We ran HSE06 on Tl2SnCl4F2 (C2/m) and found that its calculated band gap Eg is 3.98 eV.
We ran r2SCAN on Ca5Ga3 (I4/mcm) and found that its magnetic moment is 0.00 μB/atom.
When potassium magnesium arsenide (KMgAs) (P4/nmm) is calculated with an optimally tuned hybrid (PBE-based, with a spin-orbit correction), the calculated lowest direct band gap minus fundamental band gap from the optimally tuned hybrid is 0.04 eV.
We ran r2SCAN on thallium palladium selenide (TlPd2Se3) (R-3m) and found that its high-frequency dielectric constant ε∞ is 17.08.
When CsSbSe2 (P21/c) is calculated with HSE06, the calculated band gap Eg is 1.92 eV.
When BaTaO2N (P31) is calculated with HSE06, the calculated band gap Eg is 2.61 eV. In experiments on BaTaO2N (cubic perovskite, Pm-3m), the band gap is 1.8 eV (powder, diffuse reflectance).
When PN2H (Cc) is calculated with r2SCAN+rVV10, the magnetic moment is 0.00 μB/atom.
When Rb3BrF2 (Immm) is calculated with r2SCAN, the volume per atom is 29.5 Å^3/atom.
When Mo4S8I (P2/m) is calculated with r2SCAN+rVV10, the volume per atom is 21.1 Å^3/atom.
When Sr2ZnMoN4 (P21/m) is calculated with BEEF-vdW, the volumetric mass density is 5.32 g/cm3.
We ran PBEsol on D023 HfAl3 and found that its volume per atom is 16.8 Å^3/atom.
When K2S2O3 (Pnma) is calculated with r2SCAN+rVV10, the volume per atom is 18.3 Å^3/atom.